Calculated properties

strontium lutetium copper telluride (SrLuCuTe3) (space group No. 63) was studied in PBE, where its theoretical energy band gap equals 0.6 eV.
rhombohedral CsPbF3 was studied in GW (G₀W₀@HSE06), where its theoretical energy band gap equals 6.7 eV.
Within HSE06, copper aluminum selenide (CuAlSe2) (space group No. 33) is found to have a theoretical energy band gap of 2.4 eV. As measured, CuAlSe2 (chalcopyrite, I-42d) has a band gap of 2.7 eV (direct).
Within HSE06, rubidium cadmium bromide (RbCdBr3) (space group No. 140) is found to have a theoretical energy band gap of 2.5 eV.
the Lu-Cu-Zn-In compound Lu3CuZn2In3 (space group No. 189) was studied in r²SCAN, where its theoretical energy band gap equals 0.0 eV.
Within r²SCAN, Mn(NH3)S (space group No. 11) is found to have a theoretical energy band gap of 2.6 eV.
Within HSE06, Mg(BF4)Br (space group No. 15) is found to have a theoretical energy band gap of 6.3 eV.
Within rev-vdW-DF2, lithium tin arsenide (LiSn2As2) (space group No. 166) is found to have a theoretical energy band gap of 0.0 eV.
Within r²SCAN, cesium copper oxide (Cs2CuO2) (space group No. 71) is found to have a theoretical energy band gap of 0.3 eV.
Within PBE, Na2S2O7 (space group No. 5) is found to have a theoretical energy band gap of 4.8 eV.
Within HSE06, barium magnesium sulfide (BaMgS2) (space group No. 19) is found to have a theoretical energy band gap of 4.2 eV.
LaPt2Al (space group Cmcm) was studied in r²SCAN, where its theoretical energy band gap equals 0.0 eV.
sodium zirconium tin nitride (Na3Zr2Sn2N5) (space group No. 160) was studied in HSE06, where its theoretical energy band gap equals 1.6 eV.
mercury fluoride (HgF3) (space group No. 65) was studied in r²SCAN, where its theoretical energy band gap equals 0.0 eV.
Within PBE, lead aluminum oxide (PbAl2O4) (space group No. 8) is found to have a theoretical energy band gap of 3.4 eV.
uranium hafnium nitride (U3HfN4) (space group No. 139) was studied in r²SCAN, where its theoretical energy band gap equals 0.0 eV.
bismuth chloride (BiCl3) (space group No. 36) was studied in HSE06, where its theoretical energy band gap equals 3.9 eV.
Within r²SCAN, cesium potassium strontium iodide (CsKSrI4) (space group No. 74) is found to have a theoretical energy band gap of 4.2 eV.
Within HSE06, BOF (space group No. 29) is found to have a theoretical energy band gap of 11.3 eV.
Within PBE, GdScSi2 (space group Pmmn) is found to have a theoretical energy band gap of 0.0 eV.
Within PBE, barium chloride (BaCl) (space group No. 225) is found to have a theoretical energy band gap of 0.0 eV.
tungsten manganese boride (W2MnB2) (space group No. 127) was studied in PBEsol, where its theoretical energy band gap equals 0.0 eV.
Within HSE06, TlLaTe2 (space group P4/mmm) is found to have a theoretical energy band gap of 0.0 eV.
SrB4O7 (space group No. 31) was studied in r²SCAN, where its theoretical energy band gap equals 8.0 eV. Experimentally, it has an optical gap of 10.33 eV (orthorhombic Pmn21, optical absorption edge).